How well do first-principles methods describe changchengite (IrBiS)?

Lattice constant a. Calculations give 6.185 Å with r²SCAN and 6.146 Å with HSE06. In the lab it is 6.143 Å.

Highest zone-center phonon (calculated without LO-TO splitting). Calculations give 329 cm⁻¹ with r²SCAN, 335.7 cm⁻¹ with PET-OMAD-S (machine-learned potential) and 330 cm⁻¹ with PBEsol. In the lab it is 328.8 cm⁻¹ (single crystal, 295 K, Raman).

Density. Calculations give 12.39 g/cm³ with HSE06, 12.3 g/cm³ with r2SCAN+rVV10, 12.16 g/cm³ with r²SCAN, 11.97 g/cm³ with PBE, 12.29 g/cm³ with r2SCAN+D4, 12.34 g/cm³ with r2SCAN+D3 and 12.15 g/cm³ with vdW-DF3-opt2. Experiment gives 12.41 g/cm³ (pyrite type, 298 K, ordered, X-ray density).